Computed values

We ran WC on AlB<sub>3</sub>P<sub>4</sub> (space group P-43m) and found that its calculated bandgap energy is 0.8 eV.
When CdBiO2Br (alloy, I4/mmm) is measured, the band gap is 2.76 eV (nanostructure, diffuse reflectance). We ran HSE06 on a CdBiO<sub>2</sub>Br(010) slab (space group P2<sub>1</sub>/m) (4.2 Å thin film) and found that its calculated bandgap energy is 4.1 eV.
When PtPb4 (P4/nbm) is measured, the band gap is 0 eV (a metal, no gap). We ran optB88-vdW on PtPb<sub>4</sub> (space group Ccce) and found that its calculated bandgap energy is 0.0 eV.
We ran PBE on a (10-11) film of Ti2O (about 11 Å thick, with Co for the outermost Ti) and found that its calculated bandgap energy is 0.0 eV.
When B<sub>2</sub>PN (space group P-4m2) is calculated with PBE0, the calculated bandgap energy is 2.1 eV.
When Cs2Mg2Br2ClI3 (space group Pm) is calculated with PBEsol, the calculated bandgap energy is 3.5 eV.
We ran HSE06 on Ta<sub>2</sub>Fe<sub>2</sub>BiSb (space group P-4m2) (remark: doubtful: the run may have ended in a false, metastable or unconverged electronic or spin state) and found that its calculated bandgap energy is 1.6 eV.
When ZrSSe (P-3m1) is measured, the band gap is 1.46 eV (single crystal, n-type, approximate). We ran HSE06@PBE on a 2D sheet of ZrSSe (space group P3m1) (5-layer slab) and found that its calculated bandgap energy is 1.5 eV.
When BaSrO2 (space group P4/mmm) is calculated with PBE0@PBE, the calculated bandgap energy is 4.6 eV.
We ran HSE06 on Na<sub>2</sub>Mg<sub>2</sub>SbAs (space group Pmma) and found that its calculated bandgap energy is 1.7 eV.
We ran HSE06 on a sheet of HfSeTe and found that its calculated bandgap energy is 0.4 eV.
When a sheet of MoSeTe (space group Pmn21) (4 layers) is calculated with HSEsol (remark: doubtful: the step to a band edge, which was taken from another method's bands, may not hold here), the calculated bandgap energy is 0.4 eV.
We ran LDA on an In<sub>3</sub>Ga<sub>2</sub>P<sub>4</sub>As(11-20) slab (space group R3m) (6.2 Å thin film) and found that its calculated bandgap energy is 0.6 eV.
When HfTiO4 (orthorhombic, Pbcn) is measured, the optical gap is 3.42 eV (nanostructure, nanocrystalline sputtered film, allowed indirect transition, optical transmission). We ran HSE06 on the (010) surface of HfTiO4 (space group P21212) (10.1 Å film) and found that its calculated bandgap energy is 4.5 eV.
When ScIn3O6 (space group R3) is calculated with GW (G0W0@PBEsol), the calculated bandgap energy is 3.4 eV.
As measured, PtS2 (1T layered, P-3m1) has a band gap of 1.03 eV (few layers, film, 3.8 nm, 77 K, STS). When a 2D sheet of PtS<sub>2</sub> (space group P-3m1) (3-layer slab) is calculated with HSE03, the calculated bandgap energy is 0.9 eV.